Within DFT-LDA, Be2C (Fm-3m) is found to have a lattice parameter along the a axis of 4.268 Å. As measured, it has a = 4.33 Å (CaF2 type).
Co3S4 (Fd-3m) was studied in r²SCAN+rVV10, where its lattice parameter along the a axis equals 9.407 Å. In the lab, it shows a = 9.42 Å (H1_1 (spinel type), diffraction).
Within vdW-DF-cx, GdAlO$_{3}$ perovskite (Pnma, No. 62) is found to have a lattice parameter along the a axis of 5.315 Å, a b of 7.446 Å and a unit cell dimension c of 5.245 Å. As measured, it has a = 5.305, b = 7.449, c = 5.254 Å (295 K, diffraction, on the paper's own axes).
spinel MnCr$_{2}$S$_{4}$ was studied in LAK, where its lattice parameter along the a axis equals 10.240 Å. When MnCr2S4 (Fd-3m) is measured, a = 10.06 Å (spinel).
Within DFT (PBEsol), monoclinic KClO$_{3}$ is found to have a lattice parameter along the a axis of 4.635 Å, a b of 5.607 Å, a unit cell dimension c of 7.097 Å and a β of 109.23 deg. In the lab, KClO3 (P21/m) shows a = 4.657, b = 5.591, c = 7.099 Å (single crystal, single-crystal X-ray diffraction, on the paper's own axes).
Cd$_{4}$P$_{2}$I$_{3}$ (Pbca, No. 61) was studied in r²SCAN+D4, where its lattice parameter along the a axis equals 12.648 Å, its b equals 12.960 Å and its unit cell dimension c equals 12.737 Å. In the lab, it shows a = 12.654, b = 12.89, c = 12.725 Å (diffraction, on the paper's own axes).
Within r2SCAN meta-GGA, chalcopyrite LiInTe$_{2}$ is found to have a lattice parameter along the a axis of 6.524 Å and a unit cell dimension c of 12.674 Å. When LiInTe2 (I-42d) is measured, a = 6.419, c = 12.486 Å (tetragonal).
Within DFT (PBEsol), Rh$_{2}$Si (Pnma, No. 62) is found to have a lattice parameter along the a axis of 5.361 Å, a b of 3.921 Å and a unit cell dimension c of 7.393 Å. In the lab, it shows a = 5.41, b = 3.93, c = 7.38 Å (X-ray diffraction, on the paper's own axes).
Within DFT (PBE), zircon-type YCrO$_{4}$ is found to have a lattice parameter along the a axis of 7.173 Å and a unit cell dimension c of 6.273 Å. In the lab, it shows a = 7.089, c = 6.281 Å (zircon, 300 K, powder XRD).
Within vdW-DF3-opt2, B20 PdGa is found to have a lattice parameter along the a axis of 4.926 Å. In the lab, PdGa (P213) shows a = 4.897 Å (295 K, Guinier powder X-ray diffraction).
Within BEEF-vdW, cubic SiAs$_{2}$ is found to have a lattice parameter along the a axis of 6.127 Å. In the lab, it shows a = 6.023 Å (diffraction).
PbO (P4/nmm) was studied in PBE0, where its lattice parameter along the a axis equals 3.978 Å and its unit cell dimension c equals 5.594 Å. In experiments on it, a = 3.97, c = 5.02 Å (α, tetragonal).